Simulation summary

At the DFT-r2SCAN level, a (11-20) slab of SrIrZn2 (R-3m) (6.4 Å film) shows a computed band gap of 0.00 eV. According to DFT-r2SCAN, RhBiS (P213) has a lattice constant a of 6.185 Å. When it is measured, a = 6.138 Å (pyrite-type derivative, 298 K). At the DFT-r2SCAN level, substitutional As on the Ge site (AsGe) (8-fold site) in CaZn4Ge3 (P4/mmm) (1 in 12) shows a density of states within about 0.4 eV of the Fermi level of 0.170 states/eV per atom. According to PBEsol+DMFT, InVSe2 (P-6m2) has a largest lasting moment of a d shell in the paramagnet of 0.391 μB, a largest instantaneous moment of a d shell of 1.907 μB and a mass enhancement of the quasiparticles of 1.340. According to HISS, substitutional Bi on the La site (BiLa) in KLaS2 (potassium lanthanum sulfide) (R-3m) (1 in 7) has a computed widest gap near the Fermi level of 3.701 eV and a computed gap between filled and empty levels of 3.701 eV. As measured, KLaS2 (R-3m) has an optical gap of 3.82 eV (at room temperature, from the photoluminescence excitation spectrum, on a lightly Eu-doped single crystal). At the DFT-PBEsol level, substitutional Sb on the Ge site (SbGe) (site 2 of 2) in ordered CoGe0.5Si0.5 (R3) (1 in 8) shows a computed gap between filled and empty levels of 0.000 eV. At the PET-MAD-S 1.6+D3(BJ) (machine-learned potential) level, Po6Bi4As2Se3 (C2/m) shows a formation energy of -0.14 eV per atom. At the DFT-r2SCAN level, a (110) slab of half-Heusler VRuSb (12.7 Å film) shows an electron affinity of 4.26 eV. At the DFT-HSE06 level, ordered MgGa0.5In1.5O4 (R3m) shows an onset of strong absorption (10 per μm) of 4.943 eV, a reflectance at 589 nm of 8.585 %, a refractive index at 589 nm of 1.829, an extinction coefficient at 589 nm of 0.000, a refractive index at 193 nm of 1.961 and an extinction coefficient at 193 nm of 0.303. At the PET-OMAD-S (machine-learned potential) level, MgZrPtPd (F-43m) shows a lowest optical phonon at the zone centre (negative if imaginary) of 80.65 cm⁻¹. At the DFT-HSE06 level, ordered AgInS0.5Se1.5 (C2) shows a computed band gap of 1.10 eV. At the DFT-HSE06 level, substitutional Ir on the Ge site (IrGe) in trigonal GST-147 (1 in 4) shows a computed widest gap near the Fermi level of 0.474 eV and a computed gap between filled and empty levels of 0.000 eV. As measured, GeSb4Te7 (amorphous) has an optical gap of 0.5 eV (film, optical transmission). According to DFT-PBEsol, neutral In on the Mg site (InMg) (next to 1 Ga, 8 In and 3 Mg) in ordered Mg2In2.5Ga0.5 (P-1) (30-atom cell, from the pure elements) has a formation energy of 0.28 eV. According to DFT-r2SCAN, substitutional Mn on the Co site (MnCo) in Ti3NbRu3Co (Amm2) (1 in 4) has a density of states within about 0.4 eV of the Fermi level of 0.418 states/eV per atom, a spin polarisation near the Fermi level of 29.18 %, a net spin moment of the cell of 4.891 μB and a largest spin moment on one atom of 1.626 μB. At the DFT-r2SCAN level, a neutral Sb-on-S antisite in Pd3Sb2S2 (I213) (28-atom cell) (remark: doubtful) shows a mean outward shift of the defect site's first shell of neighbours of 0.045 Å. According to DFT-HSE06, neutral Rb on the Cs site (RbCs) in CsRb2MgBr5 (Immm) (36-atom cell, from the pure elements) has a formation energy of 0.23 eV.